First-principles data

DFT (PBEsol) gives ZnSe a mean lattice thermal conductivity at 300 K of 19.25 W/(m K) and a mean lattice thermal conductivity at 300 K with a single isotope of each element of 20.27 W/(m K). When it is measured, the thermal conductivity is 18 W/(m K) (cubic, single crystal).
PET-OMAD-S (machine-learned potential) predicts that C (No. 227) (at 10 GPa) has a mean lattice thermal conductivity at 300 K of 2194 W/(m K) and a mean lattice thermal conductivity at 300 K with a single isotope of each element of 2888 W/(m K). In the lab, C (Fd-3m) at ambient pressure shows a thermal conductivity of 2200 W/(m K) (300 K).
DFT (PBEsol) gives CdTe a mean lattice thermal conductivity at 300 K of 6.351 W/(m K) and a mean lattice thermal conductivity at 300 K with a single isotope of each element of 6.511 W/(m K). In the lab, it shows a thermal conductivity of 5.85 W/(m K) (sphalerite, 300 K).
PET-OMAD-S+D3(BJ) (machine-learned potential) gives GaAl₂As₂Sb (No. 119) (remark: doubtful) a mean lattice thermal conductivity at 300 K of 25.81 W/(m K), a lattice thermal conductivity across the c axis at 300 K of 28.47 W/(m K), a lattice thermal conductivity along the c axis at 300 K of 20.50 W/(m K) and a mean lattice thermal conductivity at 300 K with a single isotope of each element of 26.14 W/(m K).
PET-OMat-S+D3(BJ) (machine-learned potential) predicts that SrMg₂Sb₂ (No. 164) (+2% (0001) biaxial strain) has a mean lattice thermal conductivity at 300 K of 5.994 W/(m K), a lattice thermal conductivity across the c axis at 300 K of 6.182 W/(m K), a lattice thermal conductivity along the c axis at 300 K of 5.618 W/(m K) and a mean lattice thermal conductivity at 300 K with a single isotope of each element of 6.069 W/(m K).
PET-OMat-S (machine-learned potential) gives ZnTe (F-43m) a mean lattice thermal conductivity at 300 K of 14.30 W/(m K) and a mean lattice thermal conductivity at 300 K with a single isotope of each element of 14.73 W/(m K). Measurements on it find a thermal conductivity of 18 W/(m K) (300 K).
PET-OMAD-S (machine-learned potential) predicts that delafossite CuInO2 (R-3m) has a mean lattice thermal conductivity at 300 K of 15.54 W/(m K), a lattice thermal conductivity across the c axis at 300 K of 12.52 W/(m K), a lattice thermal conductivity along the c axis at 300 K of 21.58 W/(m K) and a mean lattice thermal conductivity at 300 K with a single isotope of each element of 15.79 W/(m K).
DFT (PBEsol) gives rock-salt NaCl (Fm-3m) (at 2 GPa) (remark: doubtful) a mean lattice thermal conductivity at 300 K of 8.297 W/(m K) and a mean lattice thermal conductivity at 300 K with a single isotope of each element of 8.481 W/(m K). In experiments on NaCl (Fm-3m) at ambient pressure, the thermal conductivity is 6.4 W/(m K) (300 K).
DFT (PBEsol) gives 3C-SiC a mean lattice thermal conductivity at 300 K of 462.5 W/(m K) and a mean lattice thermal conductivity at 300 K with a single isotope of each element of 539.5 W/(m K). Experimentally, SiC (F-43m) has a thermal conductivity of 340 W/(m K) (290 K, handbook value).
PET-OMat-S (machine-learned potential) predicts that InP (uniaxial strain ε = -0.75% along [001]) has a mean lattice thermal conductivity at 300 K of 66.39 W/(m K), a lattice thermal conductivity across the c axis at 300 K of 65.53 W/(m K), a lattice thermal conductivity along the c axis at 300 K of 68.12 W/(m K) and a mean lattice thermal conductivity at 300 K with a single isotope of each element of 66.97 W/(m K). In the lab, InP (zincblende, F-43m) shows a thermal conductivity of 0.67 W/(cm K) (300 K, n-type, 7e15 to 2e17 cm-3, macrocrystalline). In the lab, unstrained InP (F-43m) shows a thermal conductivity of 68 W/(m K) (300 K, handbook value). In the lab, unstrained InP (zincblende, F-43m) shows a thermal conductivity of 70 W/(m K) (298 K).
PET-OMat-S (machine-learned potential) gives VFeSb (F-43m) a mean lattice thermal conductivity at 300 K of 19.18 W/(m K) and a mean lattice thermal conductivity at 300 K with a single isotope of each element of 19.32 W/(m K). Measurements on VFeSb (F-43m) find a thermal conductivity of 13 W/(m K) (half-Heusler, 298 K).
DFT (PBEsol) predicts that ordered AlAs₀.₅P₀.₅ (No. 115) (superlattice, 3/3 stacking) has a mean lattice thermal conductivity at 300 K of 34.57 W/(m K), a lattice thermal conductivity across the c axis at 300 K of 41.43 W/(m K), a lattice thermal conductivity along the c axis at 300 K of 20.86 W/(m K) and a mean lattice thermal conductivity at 300 K with a single isotope of each element of 34.57 W/(m K).